Calculated properties

* NaMg2InSe4 (space group I-42m): PET-MAD-S 1.6 (machine-learned potential) shear modulus (Hill average) 12.85 GPa, Young's modulus (Hill average) 34.77 GPa, elastic constant C11 53.34 GPa, elastic constant C12 31.82 GPa, elastic constant C13 34.83 GPa, elastic constant C33 44.34 GPa
* Ni2Pt7, (11-20) film, about 7 Å thick ({211} on the underlying cubic axes), with Ir for the outermost Pt: PBEsol density of states within about 0.2 eV of the Fermi level 1.623 states/eV per atom, spin polarisation near the Fermi level -22.23 %, largest spin moment on one atom 0.820 μB
* Co2LaPSi (space group I4mm), B substituting for P (B_P), 1 in 5: PBEsol density of states within about 0.4 eV of the Fermi level 0.785 states/eV per atom, largest spin moment on one atom 0.000 μB, spin polarisation near the Fermi level 1.32 %
* Cs2Zn2STe2 (space group C2/m), (110) surface, 8.2 Å film: PBEsol surface energy 0.2 J/m²
* Ga2TiZr2(100) (space group P4/mbm), 3.5 Å film: HSE06 work function 3.9 eV
* LiNi2IO6 (space group R3), neutral Ni vacancy (site 1 of 2), 40-atom cell: SCAN+rVV10 net spin moment of the cell 0.000 μB, largest spin moment on one atom 1.686 μB
* Ge2Mg2Rh3 (space group R-3m): OFR2 (remark: doubtful: it includes the strain energy of another functional's geometry) energy of formation -0.5 eV per atom
* Ca6GaMg (space group C2/m), Zn substituting for Ga (Zn_Ga), 1 in 4: r2SCAN density of states within about 0.4 eV of the Fermi level 0.823 states/eV per atom
* Al6CuNi4Pt (space group P4mm), neutral Ni monovacancy (V_Ni) (site 1 of 4), 24-atom cell, from the pure elements: vdW-DF2 (remark: doubtful: it includes the strain energy of another functional's geometry) defect formation energy 0.7 eV
* CoFe2Pt(100) (space group I-4m2), 5.4 Å film: r2SCAN net moment 2.2 μB per atom
* ordered Zr0.75Ti0.25Pd3 (space group P-3m1): r²SCAN+SOC density of states within about 0.4 eV of the Fermi level 0.255 states/eV per atom, energy of mixing from TiPd3 and ZrPd3 in the P63/mmc structure 6.563 meV/atom
* Ag9Mg2Sr (space group R-3m), neutral Sr monovacancy (V_Sr), 48-atom cell: r2SCAN density of states within about 0.4 eV of the Fermi level 0.300 states/eV per atom
* ordered Cd0.2Zn0.8Te (space group I-4), neutral Zn monovacancy (V_Zn), 30-atom cell, from the pure elements: HSE06 (remark: doubtful: it includes the strain energy of another functional's geometry) defect formation energy 3.3 eV
* AgSSeY(0001) (space group R-3m), 10.9 Å film: HSE06 surface energy 0.3 J/m²
* Mn3P (space group Cmcm): r2SCAN (remark: not the ground state) density of states within about 0.2 eV of the Fermi level 0.626 states/eV per atom, spin polarisation near the Fermi level -12.67 %, largest spin moment on one atom 3.591 μB
* BS5Y6(010) (space group C2/m), 11.6 Å film: HSE06 theoretical band gap 0.0 eV
* C2N5V2W5 (space group P3m1), Mo substituting for W (Mo_W) (site 4 of 5), 20% Mo: optB86b-vdW density of states within about 0.4 eV of the Fermi level 0.343 states/eV per atom
* rhombohedral Al4C3 (space group R-3m), Na substituting for Al (Na_Al) (1-fold site), 25% Na: PBEsol theoretical widest gap near the Fermi level 2.300 eV, theoretical gap between filled and empty levels 0.000 eV [measured: undoped Al4C3 (R-3m): band gap 2.3 eV (single crystal, optical absorption)]
* Hf2TiSi2 (space group P4/mbm): HISS volume 17 Å³ per atom
* Mg2O4SnZn (space group Pm), Li substituting for Mg (Li_Mg) (site 2 of 2), 25% Li: r2SCAN lattice constant a 5.380 Å, lattice constant b 3.322 Å, lattice constant c 5.923 Å, mean distance from the doped site to its 4 nearest neighbours 2.272 Å, change in volume per atom -1.607 %
* SnSb3 (space group R-3m): HSE06 theoretical band gap 0.0 eV
* Ni5Pd (space group P-3m1), Pt substituting for Ni (Pt_Ni) (site 3 of 3), 20% Pt: PBEsol+DMFT largest lasting moment of a d shell in the paramagnet 0.486 μB, largest instantaneous moment of a d shell 1.060 μB
* AlFe4Si3 (space group P4/mmm), neutral Fe monovacancy (V_Fe), 32-atom cell: r²SCAN+rVV10 density of states within about 0.4 eV of the Fermi level 0.455 states/eV per atom
* Ni6SbTe2 (space group I4mm): r2SCAN lattice constant a 3.796 Å, lattice constant c 18.93 Å, density 8.877 g/cm³, mean distance to the nearest neighbour 2.527 Å, shortest distance between two atoms 2.476 Å